MgRh3B [Pm-3m] by r2SCAN+rVV10 => volume 13.4 Å³ per atom
Ba4Sb6O19 [I41/amd] by DFT (r2SCAN) => volume 15.2 Å³ per atom
Ruddlesden-Popper Sr2ZrO4 [I4/mmm] by DFT (r2SCAN) => volume 15.5 Å³ per atom
Fe2P-type Pd2Si by DFT (r2SCAN) => volume 14.1 Å³ per atom; vs measured: volume 13.94 Å³/atom (diffraction)
cesium-intercalated graphite (CsC8) [P6222] by DFT (r2SCAN) => volume 14.1 Å³ per atom
SrC2 [Pa-3] by DFT (r2SCAN) => volume 19.6 Å³ per atom; vs measured: SrC2 (I4/mmm): volume 19.09 Å³/atom (diffraction)
Cs6CaGe8 [Pa-3] by DFT (r2SCAN) => volume 44.7 Å³ per atom
Sc3GeS2 [I4/mmm] by DFT (r2SCAN) => volume 18.9 Å³ per atom
LaAl2 [P6/mmm] by DFT (r2SCAN) => volume 25.7 Å³ per atom
CsCuThSe3 [Cmcm] by DFT (r2SCAN) => volume 31.1 Å³ per atom
La3Th2Ti2N8 [C2/m] by DFT (r2SCAN) => volume 15.4 Å³ per atom
InZrF7 [P21/c] by DFT (r2SCAN) => volume 13.8 Å³ per atom
NiAg27Al4 [Pm-3m] by DFT (r2SCAN) => volume 16.8 Å³ per atom
Cu6Si [R-3m] by DFT (r2SCAN) => volume 11.6 Å³ per atom
W2TeSe2S [P3m1] by r2SCAN+rVV10 => volume 21.1 Å³ per atom
AuIn2S3Cl [R-3m] by r2SCAN+rVV10 => volume 22.9 Å³ per atom
Ba2IrCu [R3m] by optB86b-vdW => volume 33.8 Å³ per atom
KLa2InO5 [I4/mcm] by DFT (r2SCAN) => volume 16.4 Å³ per atom
InRh12Sb10Se13 [P1] by r2SCAN+rVV10 => volume 19.7 Å³ per atom
Sc3GeN2 [P63/mmc] by DFT (r2SCAN) => volume 14.0 Å³ per atom
Tb4Ga13 [P4/mmm] by DFT (r2SCAN) => volume 19.2 Å³ per atom
Pr4O5 [I4/m] by DFT (r2SCAN) => volume 17.7 Å³ per atom
Ba2Ru2Cu4As5 [I4/mmm] by DFT (r2SCAN) => volume 19.9 Å³ per atom
MgHfPd2Cd [C2/m] by DFT (r2SCAN) => volume 17.8 Å³ per atom
BeSiN2 [P-4m2] by DFT (r2SCAN) => volume 8.3 Å³ per atom; vs measured: BeSiN2 (Pna21): volume 8.36 Å³/atom (diffraction)
LaWN3 [R3c] by DFT (r2SCAN) => volume 13.0 Å³ per atom
Si3As [P-3m1] by r2SCAN+rVV10 => volume 21.5 Å³ per atom
TaIr4Si [P21/m] by DFT (r2SCAN) => volume 14.6 Å³ per atom
Mg3Nb2O8 [P21/c] by DFT (r2SCAN) => volume 14.2 Å³ per atom
Cu16CdBe7SnSi7Te32 [P-42m] by HSEsol => volume 25.1 Å³ per atom
SrNb8O14 [Pbam] by DFT (r2SCAN) => volume 12.3 Å³ per atom; vs measured: volume 12.34 Å³/atom (diffraction)
Cu5TeS3 [R3m] by DFT (r2SCAN) => volume 17.7 Å³ per atom